{"formula": "MnP-type CoP", "xc": "DFT-PBEsol", "mean atomic volume [Å³ per atom]": 11, "measured": "volume = 11.66 Å³/atom (diffraction)"}
{"formula": "Cs3Nb2AsSe11", "sg": "Cc", "xc": "DFT-r2SCAN", "mean atomic volume [Å³ per atom]": 33, "measured": "volume = 31.08 Å³/atom (diffraction)"}